First-principles data

Formula  Symmetry  System  Method  Result  expt.
Ga₄SrO₇  C2/c  ε_[001] = -0.8%, uniaxial  N12-SX  calculated energy band gap 4.59 eV  -
cubic BAs  F-43m  -0.8% uniaxial strain along [110]  DD-RSH-CAM  calculated energy band gap 1.77 eV  unstrained BAs (zincblende, F-43m): band gap 1.83 eV (single crystal, UV-Vis transmission)
ZnCaSi  P4/nmm  -  PBEsol  formation enthalpy -0.44 eV/atom  -
stannite HgCu₂GeS₄  -  -  vdW-DF-C09  formation enthalpy -0.42 eV/atom  -
CoAsO₄  C2/m  (100)-plane biaxial strain: +2.4%, cell clamped out of plane  r2SCAN+D3(BJ)  lowest q = 0 optical phonon frequency ν_opt (minus sign if imaginary) 225.1 cm-1  -
AlSn₃Ca₂  P1  -  PET-OMat-S (machine-learned potential)  V/N 27.2 Å³/atom  -
TiMoNi  I4mm  -  r2SCAN  V/N 13.9 Å³/atom  -
ZnCdMg₂Te₄  Amm2  -  PET-OMAD-S+D3(BJ) (machine-learned potential)  lowest q = 0 optical phonon frequency ν_opt (minus sign if imaginary) 22.52 cm-1; lattice thermal conductivity at 300 K, averaged over x, y and z 3.762 W/(m K); orientation-averaged phonon thermal conductivity at 300 K for isotopically pure material 3.836 W/(m K)  -